Calculated properties

Formula	Space group	System	experiment	Functional	Remark	Result
KCuMoN$_{2}$	P$\bar{4}$m2	-0.5% uniaxial strain along [100]	-	DFT-PBE	-	cell length c 6.265 Å; mass per unit volume 4.497 g/cm³; average nearest-neighbor distance 2.208 Å; shortest Cu–X distance (X in the first shell) 2.046 Å; first-shell Cu bond distance (max.) 2.054 Å; avg. transverse strain ε$_{T}$ 0.149 %
IrCo$_{2}$Pt	I$\bar{4}$m2	+1% biaxial strain in the (100) plane	-	DFT-PBEsol	-	cell length c 7.523 Å; mass per unit volume 16.61 g/cm³; average nearest-neighbor distance 2.591 Å; shortest Pt–X distance (X in the first shell) 2.591 Å; first-shell Pt bond distance (max.) 2.635 Å; out-of-plane strain ε$_{⊥}$ for the (100) orientation -1.093 %
Cu$_{2}$CdGeTe$_{4}$	I$\bar{4}$	+1.5% biaxial strain in the (110) plane	unstrained Cu2CdGeTe4 (tetragonal, I-42m): density 6.05 g/cm³	DFT-PBE	-	cell length c 12.59 Å; mass per unit volume 5.658 g/cm³; average nearest-neighbor distance 2.647 Å; shortest Ge–X distance (X in the first shell) 2.706 Å; first-shell Ge bond distance (max.) 2.723 Å; out-of-plane strain ε$_{⊥}$ for the (110) orientation -1.209 %
2H-molybdenum ditelluride	P6$_{3}$/mmc	+2% uniaxial strain along [11-20]	unstrained MoTe2 (2H hexagonal, P63/mmc): a = 3.519, c = 13.963 Å (powder, 300 K, X-ray pair distribution function refinement); unstrained MoTe2 (hexagonal, P63/mmc): density 7.7 g/cm³ (298 K)	r2SCAN+rVV10	-	cell length c 14.15 Å; mass per unit volume 7.458 g/cm³; average nearest-neighbor distance 2.718 Å; shortest Mo–X distance (X in the first shell) 2.718 Å; first-shell Mo bond distance (max.) 2.735 Å; avg. transverse strain ε$_{T}$ -0.455 %
FeNiO$_{3}$	R$\bar{3}$	+1% biaxial strain in the (10-10) plane	-	DFT-PBE	-	cell length c 13.54 Å; mass per unit volume 5.832 g/cm³; average nearest-neighbor distance 1.895 Å; shortest Fe–X distance (X in the first shell) 1.876 Å; first-shell Fe bond distance (max.) 1.941 Å; out-of-plane strain ε$_{⊥}$ for the (10$\bar{1}$0) orientation -0.829 %
PdNiGeSi	P4mm	+1.6% biaxial strain in the (100) plane	-	DFT-PBEsol	-	cell length c 5.009 Å; mass per unit volume 8.190 g/cm³; average nearest-neighbor distance 2.386 Å; shortest Ge–X distance (X in the first shell) 2.377 Å; first-shell Ge bond distance (max.) 2.814 Å; out-of-plane strain ε$_{⊥}$ for the (100) orientation -2.863 %
macedonite (PTO)	-	+3% uniaxial strain along [001]	unstrained PbTiO3 (tetragonal perovskite, P4mm): a = 3.902, c = 4.143 Å	DFT-PBEsol	doubtful	cell length c 4.385 Å
defect chalcopyrite cadmium gallium telluride	-	-1% biaxial strain in the (100) plane	unstrained CdGa2Te4 (defect chalcopyrite, I-4): a = 6.093, c = 11.81 Å (298 K), density 5.77 g/cm³	DFT-PBEsol	-	cell length c 11.68 Å; mass per unit volume 5.823 g/cm³; average nearest-neighbor distance 2.653 Å; shortest Cd–X distance (X in the first shell) 2.806 Å; first-shell Cd bond distance (max.) 2.807 Å; out-of-plane strain ε$_{⊥}$ for the (100) orientation 0.988 %